{"formula": "Pb2SSe", "case": "sheet", "xc": "GGA-PBEsol", "lowest zone-center optical phonon frequency (negative if imaginary) [1/cm]": 17.55}
{"formula": "SnSF2", "sg": "P4/mmm", "xc": "PET-OMAD-S (machine-learned potential)", "volume per atom [Å³/atom]": 20.9}
{"formula": "AgTaO3", "sg": "R-3c", "xc": "GGA-PBEsol", "volume per atom [Å³/atom]": 12.0, "experimental value": "AgTaO3 (R3c): volume = 12.10 Å³/atom (diffraction)"}
{"formula": "GeSi5", "sg": "#119", "case": "external pressure of 4 GPa", "xc": "GFN1-xTB (tight binding)", "volume per atom [Å³/atom]": 21.4}
{"formula": "Ge4SSe3", "sg": "#6", "case": "biaxially strained by -3% in the (001) plane, cell otherwise fixed", "xc": "PBE0", "calculated band gap [eV]": 1.36, "experimental value": "GeS0.25Se0.75 (alloy, Pnma): band gap = 1.27 eV (nanostructure, diffuse reflectance)"}
{"formula": "Al2SbBi", "sg": "#160", "xc": "HSEsol", "calculated E_g (direct) [eV]": 1.037}
{"formula": "CdGePAs", "sg": "#160", "case": "[0001] axis strained uniaxially by -2%", "xc": "r²SCAN", "D(E) averaged from about 0.2 eV below to about 0.2 eV above E_F [states/eV per atom]": 0.301}
{"formula": "HfTi7N8", "sg": "#10", "case": "-0.5% (100) biaxial strain", "xc": "GFN1-xTB (tight binding)", "strain energy [meV atom⁻¹]": 0.359, "mean in-plane stress (negative in compression) [GPa]": -2.026}
{"formula": "ScInGaN3", "sg": "Cm", "case": "+0.8% biaxial strain in the (100) plane", "xc": "GGA-PBEsol", "cell parameter a [angstrom]": 12.16, "b-axis length [angstrom]": 3.420, "c-axis length [angstrom]": 8.137, "crystal density [g/cm^3]": 5.490, "average nearest-neighbor distance ⟨d_NN⟩ [angstrom]": 2.030, "shortest bond length from Ga to its first coordination sphere [angstrom]": 1.942}
{"formula": "Cd4ZnTe5", "sg": "Imm2", "case": "-1.5% biaxial strain in the (001) plane", "xc": "GGA-PBE", "calculated band gap [eV]": 0.62, "experimental value": "unstrained Cd4ZnTe5 (alloy, F-43m): band gap = 1.57 eV (300 K, optical transmission cut-on)"}
{"formula": "K2TaSbO6", "sg": "P4/mmm", "xc": "revTPSS", "calculated E_g (direct) [eV]": 1.703}
{"formula": "β-Mg3As2", "sg": "P-3m1", "case": "-2% biaxial strain in the (10-10) plane", "xc": "GGA-PBEsol", "remark": "doubtful", "static k value": 22.6}
{"formula": "Re2WMoO12", "sg": "#99", "xc": "GGA-PBEsol", "volume per atom [Å³/atom]": 13.4}
{"formula": "HfZrS4", "sg": "#164", "case": "biaxially strained by +4.5% in the (0001) plane, cell otherwise fixed", "xc": "PBE+D3(BJ)", "strain energy [meV atom⁻¹]": 41.64, "mean in-plane stress (negative in compression) [GPa]": 6.368}
{"formula": "perovskite CsCdF3", "case": "-1% (001) biaxial strain", "xc": "r²SCAN", "strain energy [meV atom⁻¹]": 1.895, "mean in-plane stress (negative in compression) [GPa]": -1.391}
{"formula": "PtNi5", "sg": "P2/m", "case": "+0.75% uniaxial strain along [010]", "xc": "MACE-MPA-0 (machine-learned potential)", "volume per atom [Å³/atom]": 11.9}
{"formula": "Ga3NAs2", "sg": "#156", "case": "[0001] axis strained uniaxially by -0.5%", "xc": "GGA-PBE", "volume per atom [Å³/atom]": 19.6}
{"formula": "Ba2FeNbO6", "sg": "#38", "case": "biaxially strained by -1.5% in the (001) plane, cell otherwise fixed", "xc": "GGA-PBE", "net spin moment [μB per atom]": 0.41}
{"formula": "Ba2ScGaO4F2", "sg": "#139", "case": "-1% (110) biaxial strain", "xc": "DFT-LDA", "volume per atom [Å³/atom]": 12.9}
{"formula": "Ir2Cu3Al3", "sg": "C2/m", "xc": "vdW-DF-cx", "volume per atom [Å³/atom]": 13.1}
{"formula": "ZnS", "sg": "#186", "case": "+1.5% [0001] uniaxial strain, lateral dimensions fixed", "xc": "GGA-PBEsol", "electron band mass [m_e]": 0.17, "experimental value": "unstrained ZnS (phase not stated): electron mass = 0.28 m_e (300 K)"}
{"formula": "BaPbHf2O6", "sg": "#123", "xc": "LDA+U", "remark": "doubtful", "reciprocal of the direction-averaged inverse hole effective mass [m_e]": 1.481}
{"formula": "wurtzite MgO", "sg": "#186", "case": "external pressure of 6 GPa", "xc": "WC", "reciprocal of the direction-averaged inverse hole effective mass [m_e]": 0.833}
{"formula": "fcc Rh", "xc": "GGA-PBE", "C44 [GPa]": 181.2, "experimental value": "C44 = 184 GPa (fcc, 300 K)"}
{"formula": "Hf3Ti4N7", "sg": "#166", "case": "external pressure of 16 GPa", "xc": "GGA-PBE", "D(E) averaged from about 0.4 eV below to about 0.4 eV above E_F [states/eV per atom]": 0.356}
{"formula": "chalcopyrite CuGaTe2", "xc": "PBE0", "calculated E_g (direct) [eV]": 1.746, "experimental value": "band gap = 1.24 eV (at about 300 K)"}
{"formula": "Pd2Ni6Ge7Si", "sg": "Pm", "xc": "r²SCAN", "D(E) averaged from about 0.4 eV below to about 0.4 eV above E_F [states/eV per atom]": 0.294}
{"formula": "galena (PbS)", "sg": "#225", "case": "[110] axis strained uniaxially by +1.5%", "xc": "GGA-PBE", "volume per atom [Å³/atom]": 27.3, "experimental value": "unstrained PbS (Fm-3m): volume = 25.91 Å³/atom (150 K, diffraction)"}
{"formula": "ZnNi2O4", "sg": "I41/a", "xc": "GGA-PBEsol", "calculated band gap [eV]": 0.00}
{"formula": "LaAgOS", "sg": "#156", "case": "+0.8% (0001) biaxial strain", "xc": "GGA-PBE", "lowest zone-center optical phonon frequency (negative if imaginary) [1/cm]": 20.95}
{"formula": "Mo2Ru3Co", "sg": "#8", "xc": "GGA-PBE", "cell parameter a [angstrom]": 9.807, "b-axis length [angstrom]": 2.744, "c-axis length [angstrom]": 6.401, "crystal density [g/cm^3]": 11.02, "average nearest-neighbor distance ⟨d_NN⟩ [angstrom]": 2.630, "lattice parameter β (conventional cell) [deg]": 104.2}
{"formula": "Cs2AlGaS4", "sg": "C2", "case": "-1.2% biaxial strain in the (001) plane", "xc": "MS2", "reciprocal of the direction-averaged inverse hole effective mass [m_e]": 2.125, "strain energy [meV atom⁻¹]": 1.430, "mean in-plane stress (negative in compression) [GPa]": -0.376}